Sr2CN2Cl2 (space group No. 12) by hybrid DFT (HSE06) -> calculated minimum direct band gap 5.91 eV
Hf2GaSb3 (space group P-4m2), (001) surface by DFT (PBE) -> WF 4.64 eV
CaCo2O4 (space group P21/m) by DFT (r2SCAN) -> cell volume per atom 10.7 Å^3/atom
Ni2GeTe (space group P3m1) by DFT (r2SCAN) -> cell volume per atom 18.5 Å^3/atom
5 µm of 3C-BP, doped to 2e15 cm⁻³ by VASP (PBE) (remark: an upper limit) -> log10(J_tunnel) at VBR -20 A/cm²
ZnIr4B3 (space group No. 47) by DFT (r2SCAN) -> density ρ 15.24 g/cm³, crystal binding energy relative to isolated atoms 6.16 eV per atom, electronic DOS g(EF) 0.304 per eV per atom
V2MoO8 (space group Pmn21) by r2SCAN+rVV10 -> density ρ 3.81 g/cm³, signed distance to the hull of all other phases (positive above) 27 meV atom⁻¹, crystal binding energy relative to isolated atoms 5.84 eV per atom
Tl8Si3Te4Se6 (space group No. 5) by r2SCAN+rVV10 -> density ρ 6.78 g/cm³, signed distance to the hull of all other phases (positive above) 38 meV atom⁻¹, crystal binding energy relative to isolated atoms 3.24 eV per atom
Au4V (space group No. 87) by DFT (r2SCAN) -> maximum on-site magnetic moment 2.39 μ_B, saturation magnetisation μ_0M_s 0.00 T, absolute spin polarisation at the Fermi level 0.0 %, energy by which FM order is favored over the best competing order -98 meV per magnetic atom; vs expt.: ordered moment = 1 μB (for V, pulsed-field magnetization), saturation moment per atom = 0.2 μB (0 K, approximate value, ordered alloy)
Ag2Th(10-11) (space group No. 191) by DFT (PBE) -> surface energy per unit area 1.04 J m-2
BiPt4Hf5 (space group No. 59) by r2SCAN+rVV10 -> magnetic moment 0.00 μB/atom
BeMgNH (space group No. 156) by DFT (r2SCAN) -> cell volume per atom 8.3 Å^3/atom